Computed values

With r²SCAN, we obtain for hexagonal Ca6Si5SnSr6 in P-6, no. 174 a lattice parameter a of 8.149 Å, a c lattice constant of 9.768 Å, a ρ of 3.031 g/cm³, an average nearest-neighbor distance of 3.192 Å, a d_min(Sn–first shell) of 3.190 Å and a longest Sn–X distance (X = first-shell neighbor) of 3.495 Å.

With r²SCAN, we obtain for monoclinic Al2As2In3N3 in Cm, no. 8 a lattice parameter a of 12.29 Å, a cell parameter along the b axis of 3.655 Å, a c lattice constant of 9.216 Å, a ρ of 5.587 g/cm³, an average nearest-neighbor distance of 2.091 Å and a lattice parameter β (conventional cell) of 122.1 deg.

Calculations on orthorhombic B4CoFeNi6 in Amm2, no. 38 (at 12 GPa) with r²SCAN yield a lattice parameter a of 4.109 Å, a cell parameter along the b axis of 7.008 Å, a c lattice constant of 6.910 Å, a ρ of 8.516 g/cm³, an average nearest-neighbor distance of 2.073 Å and a d_min(B–first shell) of 2.017 Å.

With PBEsol, we obtain for Mn2Al3Ga3 in C222 (+1.2% biaxial strain in the (001) plane) a lattice parameter a of 5.336 Å, a cell parameter along the b axis of 8.007 Å, a c lattice constant of 5.234 Å, a ρ of 5.939 g/cm³, an average nearest-neighbor distance of 2.609 Å and a d_min(Mn–first shell) of 2.602 Å.

With r2SCAN+D3(BJ), we obtain for monoclinic S8SnTaTiV in P2/m, no. 10 a lattice parameter a of 6.061 Å, a cell parameter along the b axis of 3.460 Å, a c lattice constant of 11.58 Å, a ρ of 4.480 g/cm³, an average nearest-neighbor distance of 2.445 Å and a lattice parameter β (conventional cell) of 90.39 deg.

Calculations on In6S7 in P21/m with r²SCAN yield a lattice parameter a of 9.170 Å, a cell parameter along the b axis of 3.909 Å, a c lattice constant of 17.37 Å, a ρ of 4.979 g/cm³, an average nearest-neighbor distance of 2.606 Å and a lattice parameter β (conventional cell) of 101.9 deg. Experiment gives it a = 9.09, b = 3.887 Å (crystal structure determination, on the paper's own axes).

Calculations on trigonal F6KMnV in P312, no. 149 (-1% biaxial strain in the (0001) plane) with HSE06 yield a lattice parameter a of 5.442 Å, a c lattice constant of 5.699 Å, a ρ of 2.942 g/cm³, an average nearest-neighbor distance of 2.049 Å, a d_min(F–first shell) of 1.948 Å and a longest F–X distance (X = first-shell neighbor) of 2.126 Å.

Calculations on tetragonal CGeSi in I-4m2, no. 119 with r²SCAN yield a lattice parameter a of 3.383 Å, a c lattice constant of 14.66 Å, a ρ of 4.462 g/cm³ and an average nearest-neighbor distance of 2.033 Å.